Task: estimate the PBE result for YInAl2O6 (R32) (-3% biaxial strain in the (0001) plane).
Answer: out-of-plane strain ε_⊥ for the (0001) orientation 1.706 %

Q: What does PBEsol give for ordered Sc₀.₅Al₀.₅BN₂ (No. 156)?
A: The V/N is 8.9 Å³ per atom.

Q: What does PBEsol give for L10 NiFe (-1.5% biaxial strain in the (001) plane)?
A: The lattice parameter a is 2.446 Å, the lattice parameter c is 3.583 Å, the density is 8.874 g/cc, the nearest-neighbor distance averaged over all atoms is 2.446 Å, the shortest Ni nearest-neighbour distance is 2.446 Å and the maximum distance from Ni to its first-shell neighbors is 2.490 Å.
Experimentally, unstrained NiFe (tetrataenite, P4/mmm) has a density of 8.275 g/cm³ (calculated from cell). Experimentally, unstrained NiFe (tetrataenite, tetraauricupride type, P4/mmm) has a = 2.533, c = 3.582 Å (primitive tetragonal cell, Z=1).

Task: estimate the SevenNet-0 (machine-learned potential) result for farringtonite Mg3P2O8 (P21/c).
Answer: V/N 12.7 Å³ per atom
Measurements on Mg3P2O8 (P21/c) find a volume of 10.99 Å³/atom (diffraction).

Task: estimate the r²SCAN+rVV10 result for zincblende InSb (No. 216) (remark: doubtful: the gap is so narrow that the bands may be crossed or inverted).
Answer: calculated E_gap 0.09 eV
Experimentally, it has a band gap of 0.18 eV (cubic, 300 K).

Task: estimate the PBE result for MgHo₂Fe₂ (No. 127).
Answer: ΔE_f -0.01 eV per atom

Task: estimate the HSE06 result for InSc₂N₃ (No. 164) (on the lattice of YSc2N3).
Answer: calculated direct band gap 3.272 eV

Q: What does r²SCAN give for AgNi₂F₇ (No. 15)?
A: The max. atomic spin moment m_s is 1.620 μ_B.

Q: What does r²SCAN give for ordered In₀.₂₅Ga₀.₅Sc₀.₂₅N (No. 156)?
A: The relative permittivity ε_r (electronic contribution, averaged over directions) is 6.113.

Task: estimate the revPBE result for NbP (P-6m2).
Answer: density of states N(E) averaged over approximately E_F ± 0.2 eV 0.265 states/eV per atom, Fermi-surface average of v_F 3.078 10⁵ m/s and relative energy E_rel (reference: I41md structure) 8.62 meV per atom

Q: What does PBEsol give for Cd₅Al₃ (No. 38) (-1% biaxial strain in the (001) plane)?
A: The maximum distance from Cd to its first-shell neighbors is 3.211 Å and the out-of-plane strain ε_⊥ for the (001) orientation is 1.229 %.

Q: What does r²SCAN give for In₂CuSn₃ (No. 194) (remark: doubtful)?
A: The density of states N(E) averaged over approximately E_F ± 0.4 eV is 0.474 states/eV per atom.

Task: estimate the HSEsol result for AgInTe₂ (No. 166).
Answer: calculated E_gap 0.00 eV
Experimentally, AgInTe2 (I-42d) has a band gap of 0.96 eV.

Task: estimate the rev-vdW-DF2 result for As2Te2S (R3m).
Answer: V/N 25.4 Å³ per atom

Q: What does MACE-MPA-0 (machine-learned potential) give for CaPtCdSn (Amm2) (remark: without LO-TO splitting)?
A: The highest-frequency Γ mode without LO–TO splitting is 178 1/cm.

Q: What does PBE give for Al3InP4 (Amm2) (+2.25% uniaxial strain along [100], other dimensions held) (remark: without LO-TO splitting)?
A: The highest-frequency Γ mode without LO–TO splitting is 414 1/cm.

Q: What does PBEsol give for HfFeGe (No. 189) (-2% biaxial strain in the (10-10) plane)?
A: The V/N is 14.4 Å³ per atom.

Q: What does MACE-MPA-0 (machine-learned potential) give for ordered Ta₀.₅Nb₀.₅P (No. 25)?
A: The V/N is 15.5 Å³ per atom.

Task: estimate the PBE+rVV10L result for ordered Sn₀.₁Si₀.₄Ge₀.₅ (No. 8) (+1.6% uniaxial strain along [001]).
Answer: calculated direct band gap 0.519 eV

Q: What does LDA give for wurtzite CdS (P63mc) (+2% biaxial strain in the (0001) plane)?
A: The lowest zone-centre optic mode frequency (negative when imaginary) is 41.71 1/cm.

Q: What does PET-OMAD-S (machine-learned potential) give for Ni3N4 (Fd-3m) (remark: without LO-TO splitting)?
A: The highest-frequency Γ mode without LO–TO splitting is 700 1/cm.

Task: estimate the PBEsol result for CuIn₂Sn₂ (No. 15) (-1.5% uniaxial strain along [010]) (remark: doubtful).
Answer: σ (uniaxial, tension positive) -1.544 GPa

Task: estimate the mBJ result for BaNCTeCl (No. 11).
Answer: electron effective mass m* 1.93 m0

Task: estimate the PBE+D3 result for PbSnO2 (P4mm).
Answer: lowest zone-centre optic mode frequency (negative when imaginary) 94.72 1/cm

Task: estimate the LDA result for ordered CuIn₀.₂₅Ga₀.₇₅O₂ (No. 12) (+0.8% biaxial strain in the (001) plane).
Answer: V/N 11.3 Å³ per atom

Q: What does PET-OMat-S (machine-learned potential) give for cubic Li₃Bi?
A: The V/N is 19.0 Å³ per atom.

Q: What does PET-MAD-S 1.6 (machine-learned potential) give for InScAl2O6 (P21/c) (-0.5% biaxial strain in the (001) plane) (remark: without LO-TO splitting)?
A: The highest-frequency Γ mode without LO–TO splitting is 810 1/cm.

Task: estimate the PBE+D3 result for LaAlO₃ (No. 74).
Answer: relative energy E_rel (reference: R3̄c structure) 0.03 meV per atom

Task: estimate the PBE result for Si (No. 217).
Answer: V/N 22.4 Å³ per atom
Experimentally, Si (Fd-3m) has a volume of 20.02 Å³/atom (diffraction).

Q: What does PBEsol give for Te₄Se₅ (No. 1) (P1 order with 22% unlike pairs)?
A: The energy relative to the P1 ordering with 89% unlike pairs is 29.04 meV per atom.

Task: estimate the LAK result for Zr₂CN (No. 156).
Answer: calculated E_gap 0.00 eV

Q: What does SCAN give for L10 FePd (no spin) (remark: doubtful: it includes the strain energy of another functional's geometry)?
A: The ΔE relative to the FM-initialized calculation is 1671 meV per Fe atom.